Q: What does DFT (PBE) give for ordered HgTe$_{0.5}$S$_{0.5}$ [R-3m]?
A: The electronic DOS in a window of about ±0.2 eV centered on the Fermi energy is 0.525 states/eV per atom, the mean Fermi velocity ⟨v$_F$⟩ is 5.624 10⁵ m/s, the shear modulus (VRH average) is 13.12 GPa, the isotropic Young's modulus in the Voigt–Reuss–Hill (VRH) scheme is 36.46 GPa, the c$_{11}$ is 71.60 GPa and the c$_{12}$ is 46.64 GPa.

Task: estimate the GFN1-xTB (tight binding) result for PbSi$_3$C$_2$Ge$_2$ [P3m1].
Answer: electronic DOS in a window of about ±0.2 eV centered on the Fermi energy 0.067 states/eV per atom

Q: What does PET-OMAD-S (machine-learned potential) give for K$_2$SeBr$_6$ [Fm-3m] (-0.5% (001) biaxial strain)?
A: The volume per atom is 30.6 Å^3/atom.
In experiments on unstrained K2SeBr6 (Fm-3m), the volume is 30.91 Å³/atom (diffraction).

Task: estimate the SevenNet-0 (machine-learned potential) result for ordered In$_{0.5}$Ga$_{0.5}$AlO$_3$ [R3] (+1.5% biaxial strain in (0001), no Poisson relaxation).
Answer: strain-induced change in total energy 6.786 meV per atom and mean biaxial stress (tension positive) 6.906 GPa

Q: What does rSCAN give for SbGaAs$_2$ [R3m]?
A: The formation energy is -0.04 eV/atom.

Task: estimate the rev-vdW-DF2 result for ordered Sn$_{0.5}$Si$_{1.5}$C$_3$ [R3m].
Answer: theoretical electronic band gap 0.00 eV

Q: What does DFT (PBE) give for RuCoNiSi$_6$ [Imm2] (remark: doubtful: it includes the strain energy of another functional's geometry)?
A: The formation energy is -0.38 eV/atom.

Q: What does GW (G₀W₀@PBE) give for GaN [P6$_3$/mmc]?
A: The theoretical minimum vertical band gap is 2.717 eV.
Experimentally, GaN (2H, P63mc) has a band gap of 3.4 eV.

Q: What does DFT (PBEsol) give for ordered Cd$_{0.5}$Zn$_{0.5}$O [Cm] (Cm ordering, 50% unlike pairs)?
A: The volume per atom is 13.9 Å^3/atom.

Q: What does DFT (PBEsol) give for K$_4$ZnAs$_2$ [R-3m]?
A: The theoretical electronic band gap is 0.75 eV.

Q: What does MACE-MPA-0 (machine-learned potential) give for HfWB$_2$ [Amm2]?
A: The formation energy is -0.69 eV/atom.

Task: estimate the rev-vdW-DF2 result for MgTiS$_3$ [P4mm].
Answer: formation energy -1.16 eV/atom

Q: What does PET-OMAD-S (machine-learned potential) give for antifluorite Rb$_2$Se (at 2 GPa)?
A: The volume per atom is 37.8 Å^3/atom.
When Rb2Se (Fm-3m) at ambient pressure is measured, the volume is 42.97 Å³/atom (diffraction).

Q: What does PET-OMat-S (machine-learned potential) give for Co$_2$NCl [P-4m2]?
A: The bulk modulus B is 89 GPa.

Q: What does DFT (PBEsol) give for Cd3SeTe2 [P3m1]?
A: The formation energy is -0.42 eV/atom.

Q: What does PBE+D3 give for α-quartz SiO2 [P3221]?
A: The theoretical minimum vertical band gap is 5.981 eV.
Experimentally, SiO2 (P42/mnm) has an optical gap of 8.75 eV (single crystal, 290 K, optical absorption threshold).